compound; symmetry; case; observed; functional; remark; volume [Å³ per atom]
KNiO6I; P312; +2.4% uniaxial strain along [0001]; -; LDA; -; 14.1
Ga₂B₂N₃As; P3m1, No. 156; -; -; r2SCAN+rVV10; -; 12.7
LiNaBi2Ti4O12; Amm2; -; -; SevenNet-0 (machine-learned potential); -; 13.4
barium tetragermanate (BaGe₄O₉); P321, No. 150; -1.6% biaxial strain in the (11-20) plane; unstrained BaGe4O9 (P3): volume = 13.17 Å³/atom (diffraction); MACE-MPA-0 (machine-learned potential); -; 13.6
KNaBeGeCl₆; R3, No. 146; -; -; r2SCAN; -; 28.0
CaAgTeF; P4/nmm, No. 129; -0.5% uniaxial strain along [001]; -; PET-MAD-S 1.6 (machine-learned potential); -; 20.9
Sc₄RuRh; I422, No. 97; at 4 GPa; -; PBEsol; -; 18.6
iron monosulfide (FeS); P-6m2, No. 187; at 12 GPa; FeS (P-62c) at ambient pressure: volume = 15.10 Å³/atom (diffraction); MS1; "not the ground state; doubtful"; 12.5
FePd₈Cu₂; C2/m, No. 12; +2% biaxial strain in the (001) plane; -; MACE-MPA-0 (machine-learned potential); -; 15.0
V4AlGa; Cmmm; -; -; OFR2; -; 13.7
silver lanthanum double tungstate (LaAgW₂O₈); I-4, No. 82; -; -; r2SCAN; -; 14.0
Ta₁₁Cr; Cmmm, No. 65; -0.8% biaxial strain in the (100) plane; -; PET-OMat-S (machine-learned potential); -; 17.7
NpAlGa; P6/mmm, No. 191; +3.6% biaxial strain in the (0001) plane; -; PET-OMat-S (machine-learned potential); -; 20.0
Hf₂PdN; Cmcm, No. 63; +3% uniaxial strain along [100]; -; HSE06; -; 15.2
FeCo₂Al₃; I4/mmm, No. 139; -; -; LDA; -; 11.0
BiIn₂YTe₆; Cm, No. 8; -; -; rev-vdW-DF2; -; 33.4
PtNi₃Ge₂; P-6m2, No. 187; -; -; PBEsol; -; 12.7
Be₂Sn₂P₃As; C2, No. 5; -; -; PET-OMAD-S (machine-learned potential); -; 20.1
zinc telluride (ZnTe); P6₄22, No. 181; -; ZnTe (F-43m): volume = 28.08 Å³/atom (diffraction); bond-order (force field); doubtful: it relaxed to a cell whose proportions differ from the given one's by over 8%; 24.6
TiNb₃S₄Se₄; P3m1, No. 156; at 1.5 GPa; -; r2SCAN+D3(BJ); -; 20.3
TiSn3SSe7; P3m1; at 2 GPa; -; PET-MAD-S 1.6+D3(BJ) (machine-learned potential); -; 23.5
Ba₂TiSnS₆; P4mm, No. 99; -1.6% biaxial strain in the (001) plane; -; r2SCAN; -; 25.8
α-YPS; P-1, No. 2; -0.5% uniaxial strain along [001]; unstrained Y2Si2O7 (P-1): volume = 11.89 Å³/atom (diffraction); PET-OMAD-S (machine-learned potential); -; 11.8
TaAu₂; Immm, No. 71; -; -; PET-OMat-S (machine-learned potential); -; 17.5
Ti3ZnIn2; P4/mmm; -; -; PBEsol; -; 17.2
Ta₃NbFe₄Co₄Ga₄; P-43m, No. 215; -; -; PBEsol; -; 12.6
Sr₂CuF₈; C2/m, No. 12; -; -; r2SCAN; -; 14.8
CdZnTe₂; Aem2, No. 39; -; -; PET-OMat-S (machine-learned potential); -; 32.8
Rh4Fe; R-3m; -; -; PET-OMat-S (machine-learned potential); -; 13.7
Pt₃Ni₄Si; P4/mmm, No. 123; at 9 GPa; -; GAM; -; 12.2
PbAl₂SnO₆; P4/mmm, No. 123; -; -; AM05; -; 10.5
H-phase Ti₂AlC; -; +3% biaxial strain in the (10-10) plane; -; HSE03; -; 14.4